DFT results

ordered Sr<sub>0.5</sub>Ca<sub>0.5</sub>MgSi (Pmn2<sub>1</sub>) | HSE06 hybrid DFT | calculated band gap 0.3 eV
CsRbMgGe<sub>4</sub> (F-43m) | HSE06 hybrid DFT | calculated band gap 1.6 eV
Tl2PtCl4 (P4/mmm) | HSE06 hybrid DFT | calculated band gap 2.4 eV
K<sub>2</sub>MnTe<sub>2</sub> (Ibam) | HSE06 hybrid DFT | calculated band gap 3.3 eV
Sc4N2S3 (C2/m) | r2SCAN meta-GGA | calculated band gap 1.7 eV
TlZnVO<sub>4</sub> (R3) | HSE06 hybrid DFT | calculated band gap 4.6 eV
CNBr (Pmmn) | HSE06+D3 | calculated band gap 6.4 eV
radium azide (I422) | DD-RSH-CAM with spin-orbit coupling | calculated band gap 7.2 eV
LiAlPoTe (I2<sub>1</sub>2<sub>1</sub>2<sub>1</sub>) | DD-r2SCANH with spin-orbit coupling | calculated band gap 2.6 eV
Hg<sub>4</sub>TeI<sub>2</sub> (C2) | rev-vdW-DF2 | calculated band gap 0.8 eV
CaZr<sub>2</sub>CN<sub>2</sub> (P-3m1) | HSE06 hybrid DFT | calculated band gap 0.0 eV
LiThNF2 (I41/amd) | r2SCAN+rVV10 | calculated band gap 3.0 eV
SrHgO<sub>2</sub> (R-3m) | DD-r2SCANH with spin-orbit coupling | calculated band gap 5.2 eV
Ra<sub>2</sub>MgTeO<sub>6</sub> (Fm-3m) | HSE06 hybrid DFT | calculated band gap 3.6 eV
Ag2PSe3 (P312) | r2SCAN+D4 | calculated band gap 0.7 eV
Dy<sub>3</sub>ScS<sub>6</sub> (R-3) | r2SCAN meta-GGA (remark: 4f levels left out) | calculated band gap 2.5 eV
BaHfI6 (P312) | HSE06+D3 | calculated band gap 3.0 eV
Li4Mn3O8 (F222) | r2SCAN meta-GGA | calculated band gap 1.6 eV
PuHf<sub>2</sub>O<sub>6</sub> (P2<sub>1</sub>/c) | HSE06 hybrid DFT | calculated band gap 2.8 eV
ScRhAs (P-62m) | r2SCAN meta-GGA | calculated band gap 0.0 eV
sodium perrhenate (P3<sub>1</sub>21) | HSE06 hybrid DFT | calculated band gap 6.2 eV
monoclinic bismuth antimonate | DFT (PBE) | calculated band gap 2.4 eV
Ba<sub>4</sub>SbI<sub>5</sub> (Cmmm) | r2SCAN+rVV10 | calculated band gap 1.2 eV
AlOF (Pmn21) | r2SCAN+D4 | calculated band gap 5.4 eV
Na<sub>2</sub>CuAlAs<sub>2</sub> (Pccm) | HSE06 hybrid DFT | calculated band gap 1.3 eV
Na4Sn3S8 (P-4) | HSE06 hybrid DFT | calculated band gap 3.0 eV
lithium peroxide (P4<sub>2</sub>/mnm) | HSE06 hybrid DFT | calculated band gap 5.4 eV [measured: Li2O2 (P63/mmc): optical gap = 3.0 eV (powder, 295 K, UV/Vis diffuse reflectance)]
Ra<sub>2</sub>AcTaO<sub>6</sub> (R-3) | r2SCANh | calculated band gap 5.0 eV
Si<sub>2</sub>O<sub>3</sub>ClF (P1) | HSE06 hybrid DFT | calculated band gap 7.6 eV
TiHgB (Cmcm) | DFT (PBE) | calculated band gap 0.0 eV
NaTcO(PO<sub>4</sub>) (C2/c) | HSE06 hybrid DFT | calculated band gap 2.6 eV
Rb<sub>2</sub>PdSe<sub>2</sub> (Immm) | r2SCAN meta-GGA | calculated band gap 1.1 eV